Q: What does WC give for TiZrHfN3 (P3m1) ((0001) biaxial strain, ε = +0.5%)?
A: The density of states within about 0.2 eV of the Fermi energy is 0.340 states/eV per atom.

Task: estimate the DFT (PBEsol) result for antifluorite dimagnesium carbide (uniaxially strained by -2.4% along [001]).
Answer: effective mass of electrons 0.26 m_0

Q: What does PET-MAD-S 1.6+D3(BJ) (machine-learned potential) give for wurtzite zinc selenide?
A: The mean atomic volume is 22.4 Å^3/atom.
When ZnSe (P63mc) is measured, the volume is 22.39 Å³/atom (diffraction).

Task: estimate the SevenNet-l3i5 (machine-learned potential) result for niobium dioxide (I41/amd).
Answer: mean atomic volume 12.5 Å^3/atom
As measured, NbO2 (I41/a) has a volume of 11.68 Å³/atom (diffraction).

Q: What does DFT (PBEsol) give for Cs2NaScI6 (Fm-3m)?
A: The mean atomic volume is 41.6 Å^3/atom.

Q: What does PBE+D3(BJ) give for Mo3NbSSe7 (P3m1)?
A: The density of states within about 0.4 eV of the Fermi energy is 0.217 states/eV per atom.

Task: estimate the PBE+D3(BJ) result for hcp zinc (P63/mmc) (at 4 GPa).
Answer: mean atomic volume 13.6 Å^3/atom
Experimentally, Zn (P63/mmc) at ambient pressure has a volume of 15.21 Å³/atom (diffraction).

Q: What does PET-OMat-S (machine-learned potential) give for CuPtTe2 (P4/mmm)?
A: The second-order elastic constant C44 is 8.92 GPa and the isotropic Poisson ratio (VRH) is 0.404.

Q: What does WC give for MoBaSe4 (I41/a)?
A: The mean atomic volume is 30.5 Å^3/atom.

Q: What does DFT (PBE) give for SnCO4 (I-4)?
A: The mean atomic volume is 13.1 Å^3/atom.

Task: estimate the WC result for GaInY2O6 (P-6m2) (uniaxially strained by -2% along [1-100]).
Answer: directional harmonic mean hole mass ⟨1/mh*⟩⁻¹ 1.171 m_0

Q: What does optB88-vdW give for Ge5SnN8 (I-4) (remark: doubtful)?
A: The directional harmonic mean hole mass ⟨1/mh*⟩⁻¹ is 1.647 m_0.

Q: What does DFT (PBE) give for InAgNi (P63/mmc) (same cell size and shape as NiCuIn)?
A: The calculated bandgap energy is 0.00 eV.

Task: estimate the optB88-vdW result for 3R-niobium diselenide (ε_biax = -4.5% in the (0001) plane, all other strains zero).
Answer: density of states within about 0.2 eV of the Fermi energy 0.878 states/eV per atom, mean Fermi velocity ⟨vF⟩ 2.530 10⁵ m/s, strain energy 56.25 meV/atom and avg. in-plane stress (+ = tension) -9.551 GPa

Q: What does non-SCC DFTB+LJ (tight binding) give for a two-dimensional (2D) nanosheet of boron nitride (strained +2% along both in-plane axes) (remark: without LO-TO splitting)?
A: The ω_max(Γ) is 1241 cm-1.

Task: estimate the WC result for In3PAsSb (Imm2).
Answer: mean atomic volume 29.8 Å^3/atom